First-principles data

Ta3WS6Se2 [Imm2] by LDA → density of states within about 0.4 eV of the Fermi energy 0.532 states/eV per atom
CuAuO2 [I4122] by MS-B86bl → density of states within about 0.4 eV of the Fermi energy 0.466 states/eV per atom
cubic Hf3N4 [I-43d], Pd substituting for Hf, 16.7% Pd by r²SCAN0 (remark: doubtful) → calculated width of the largest electronic gap close to EF 1.551 eV [experiment: undoped Hf3N4 (I-43d): band gap = 2.05 eV (soft X-ray absorption and emission spectroscopy)]
Ga2TeS, neutral Ga-on-S antisite in a sheet, 48-atom cell, from the pure elements by HSE06 (remark: doubtful: it includes the strain energy of another functional's geometry) → formation energy 2.73 eV
Y2Cu2Ga [C2/c], (010) surface, 5.4 Å film by r²SCAN+SOC → E_vac − EF 3.23 eV
BRu, (11-20) thin film, about 7 Å thick by HSE06 → calculated VBM–CBM gap 0.00 eV
Ca2Ir3P4Rh [C222], sulfur incorporated on the phosphorus sublattice (site 1 of 3), 1 in 12 by v2-sregTM → density of states within about 0.4 eV of the Fermi energy 0.438 states/eV per atom
Sc4S5Se [C2/m], (010) surface, 5.5 Å film by N12-SX → ionization potential 5.62 eV